Simulation summary

r²SCAN gives HgZnS2 (No. 156) a largest principal value of the r2SCAN BTE lattice thermal conductivity tensor at 300 K of 2.30 W/m-K.
r²SCAN predicts that K3BP2 (No. 15) has a largest principal value of the r2SCAN BTE lattice thermal conductivity tensor at 300 K of 1.18 W/m-K.
r2SCAN+rVV10 predicts that cubic K2Sn2O3 has a largest principal value of the r2SCAN BTE lattice thermal conductivity tensor at 300 K of 1.51 W/m-K.
r²SCAN gives aluminum tantalate (No. 12) (temperature: 300) a largest principal value of the r2SCAN BTE lattice thermal conductivity tensor at 300 K of 22.96 W/m-K, a mean κ_lat at 300 K with no phonon–isotope scattering (r2SCAN phonon BTE) of 17.58 W/m-K, a four-phonon scattering rate of heat-carrying phonons normalized to their total rate at 300 K (Boltzmann equation, r2SCAN functional) of 3.1 %, a phonon mean free path at 50% cumulative lattice thermal conductivity at 300 K (BTE, r2SCAN) of 103.9 nm, an a-axis lattice thermal conductivity at 300 K (r2SCAN, phonon BTE) of 14.77 W/m-K and a lattice thermal conductivity along the b axis at 300 K (BTE, r2SCAN) of 22.96 W/m-K. Experimentally, AlTaO4 (C2/m) has a thermal conductivity of 3.9 W/(m K) (polycrystal, 94.5% dense, 298 K, laser flash with DSC heat capacity).
r²SCAN gives MgSiTeO6 (P-31c) a largest principal value of the r2SCAN BTE lattice thermal conductivity tensor at 300 K of 20.04 W/m-K and a κ_L(isotopically pure)/κ_L(natural) − 1 (r2SCAN, 300 K) of 2.69 %.
r²SCAN predicts that barium trisulfide (No. 113) has a largest principal value of the r2SCAN BTE lattice thermal conductivity tensor at 300 K of 1.83 W/m-K.
r²SCAN predicts that Cu2CdSiTeS3 (Pmn21) (temperature: 300) has a largest principal value of the r2SCAN BTE lattice thermal conductivity tensor at 300 K of 3.61 W/m-K, a mean κ_lat at 300 K with no phonon–isotope scattering (r2SCAN phonon BTE) of 3.24 W/m-K, a four-phonon scattering rate of heat-carrying phonons normalized to their total rate at 300 K (Boltzmann equation, r2SCAN functional) of 14.7 %, a phonon mean free path at 50% cumulative lattice thermal conductivity at 300 K (BTE, r2SCAN) of 136.0 nm, an a-axis lattice thermal conductivity at 300 K (r2SCAN, phonon BTE) of 3.39 W/m-K and a lattice thermal conductivity along the b axis at 300 K (BTE, r2SCAN) of 2.62 W/m-K.
r²SCAN predicts that CaTa4O10 (No. 1) has a largest principal value of the r2SCAN BTE lattice thermal conductivity tensor at 300 K of 4.96 W/m-K.
r²SCAN gives W5N6 (No. 193) (temperature: 300, grain: 20) (remark: without scattering by electrons; metallic, and in good metals electrons carry most of the heat; the lattice part leaves out scattering by electrons, so may be too high) a largest principal value of the r2SCAN BTE lattice thermal conductivity tensor at 300 K of 17.52 W/m-K, a mean κ_lat at 300 K with no phonon–isotope scattering (r2SCAN phonon BTE) of 14.86 W/m-K, an a-axis lattice thermal conductivity at 300 K (r2SCAN, phonon BTE) of 17.52 W/m-K, a lattice thermal conductivity along the b axis at 300 K (BTE, r2SCAN) of 17.52 W/m-K and a c-axis κ_lat at 300 K from first-principles Boltzmann transport (r²SCAN) of 8.19 W/m-K.
r²SCAN gives α-germanium nitride a largest principal value of the r2SCAN BTE lattice thermal conductivity tensor at 300 K of 59.02 W/m-K.
r²SCAN gives CuHg2AlTe4 (No. 31) a largest principal value of the r2SCAN BTE lattice thermal conductivity tensor at 300 K of 1.40 W/m-K.
r²SCAN predicts that dicalcium uranate (No. 15) has a largest principal value of the r2SCAN BTE lattice thermal conductivity tensor at 300 K of 5.29 W/m-K.
r²SCAN gives IrTaO4 (No. 109) a largest principal value of the r2SCAN BTE lattice thermal conductivity tensor at 300 K of 14.42 W/m-K.
r2SCAN+rVV10 predicts that Mg2ZnTe3 (No. 9) has a largest principal value of the r2SCAN BTE lattice thermal conductivity tensor at 300 K of 10.73 W/m-K.
r2SCAN+rVV10 gives Ba2AsCl (R-3m) a largest principal value of the r2SCAN BTE lattice thermal conductivity tensor at 300 K of 2.56 W/m-K and an increase in lattice thermal conductivity on isotopic purification at 300 K (dispersion-corrected r2SCAN) of 0.4 %.
r2SCAN+rVV10 predicts that SrPbO2 (No. 14) (temperature: 300) has a largest principal value of the r2SCAN BTE lattice thermal conductivity tensor at 300 K of 2.53 W/m-K, a mean κ_lat at 300 K with no phonon–isotope scattering (r2SCAN phonon BTE) of 2.03 W/m-K, a four-phonon scattering rate of heat-carrying phonons normalized to their total rate at 300 K (Boltzmann equation, r2SCAN functional) of 10.7 % and a phonon mean free path at 50% cumulative lattice thermal conductivity at 300 K (BTE, r2SCAN) of 23.6 nm.